O6PdPtSr [P312, no. 149]; HSE06; computed smallest direct band-gap energy Eg,dir 1.09 eV
I6MnNaTl [P312, no. 149]; HSE06; computed smallest direct band-gap energy Eg,dir 0.23 eV
Ca2MoO6Ta [C2/m, no. 12]; HSE06; computed smallest direct band-gap energy Eg,dir 2.63 eV
Au2KNa3P2 [Pm, no. 6]; r2SCAN; computed smallest direct band-gap energy Eg,dir 0.89 eV; computed E_gap with SO coupling 0.59 eV
Bi(NO3)3 [P21/c]; HSE06; computed smallest direct band-gap energy Eg,dir 5.11 eV; computed E_gap with SO coupling 4.56 eV; computed direct gap Eg,dir with spin-orbit coupling included 4.58 eV
PbIn2PuO8 [Cmmm]; r2SCAN; computed smallest direct band-gap energy Eg,dir 0.62 eV; computed E_gap with SO coupling 0.42 eV
Cs2MoS4 [Pnma]; HSE06; computed smallest direct band-gap energy Eg,dir 2.55 eV; computed E_gap with SO coupling 2.55 eV
N2Sr [P42/mnm, no. 136]; HSE06; computed smallest direct band-gap energy Eg,dir 1.49 eV
AgPRb2S4 [P-1, no. 2]; HSE06; computed smallest direct band-gap energy Eg,dir 3.52 eV; computed E_gap with SO coupling 3.44 eV; vs observed: band gap 2.6 eV (298 K, diffuse reflectance)
CsNiPO4·6H2O [F-43m, no. 216]; HSE06; computed smallest direct band-gap energy Eg,dir 6.48 eV
Br3CrFr [C2/m, no. 12]; HSE06; computed smallest direct band-gap energy Eg,dir 2.56 eV; computed E_gap with SO coupling 2.56 eV
C17H18N2O3 [P-1, no. 2]; HSE06; computed smallest direct band-gap energy Eg,dir 3.32 eV; computed E_gap with SO coupling 3.23 eV
CaSn2O4 [Imma]; GW (G0W0@r2SCAN); computed smallest direct band-gap energy Eg,dir 3.18 eV; VBM quasiparticle weight Z 0.78; quasiparticle weight at the conduction band minimum 0.81; computed E_gap with SO coupling 2.99 eV; computed direct gap Eg,dir with spin-orbit coupling included 3.17 eV
Hf2N2O [P21/c, no. 14]; r2SCAN; computed smallest direct band-gap energy Eg,dir 2.58 eV; computed E_gap with SO coupling 2.58 eV
Mg3S2Se [Cc, no. 9]; GW (G0W0@r2SCAN); computed smallest direct band-gap energy Eg,dir 5.08 eV; VBM quasiparticle weight Z 0.79; quasiparticle weight at the conduction band minimum 0.83; computed E_gap with SO coupling 5.03 eV; computed direct gap Eg,dir with spin-orbit coupling included 5.03 eV
Bi2MgHfO6 [R3]; HSE06; computed smallest direct band-gap energy Eg,dir 4.34 eV; computed E_gap with SO coupling 3.81 eV; computed direct gap Eg,dir with spin-orbit coupling included 3.87 eV
C6H12N2O2S [P-1, no. 2]; HSE06; computed smallest direct band-gap energy Eg,dir 4.96 eV; computed E_gap with SO coupling 4.92 eV
SrSiO3 [Pm-3m]; HSE06; computed smallest direct band-gap energy Eg,dir 5.42 eV; computed E_gap with SO coupling 4.73 eV
O8ReScW [P3m1, no. 156]; HSE06; computed smallest direct band-gap energy Eg,dir 4.71 eV; computed E_gap with SO coupling 4.65 eV; computed direct gap Eg,dir with spin-orbit coupling included 4.65 eV
Cl9Cr2K3Li [P-3m1, no. 164]; HSE06; computed smallest direct band-gap energy Eg,dir 0.56 eV
MnO6PdSr2 [R-3, no. 148]; r2SCAN+U; computed smallest direct band-gap energy Eg,dir 0.35 eV
C9H15F3O3 [P63, no. 173]; HSE06; computed smallest direct band-gap energy Eg,dir 6.63 eV; computed E_gap with SO coupling 6.46 eV
Ca8Sb6Sr [R-3, no. 148]; HSE06; computed smallest direct band-gap energy Eg,dir 2.01 eV; computed E_gap with SO coupling 1.47 eV; computed direct gap Eg,dir with spin-orbit coupling included 1.95 eV
Cl6Cs2NaTl3 [C2/m, no. 12]; HSE06; computed smallest direct band-gap energy Eg,dir 4.40 eV; computed E_gap with SO coupling 4.15 eV; computed direct gap Eg,dir with spin-orbit coupling included 4.22 eV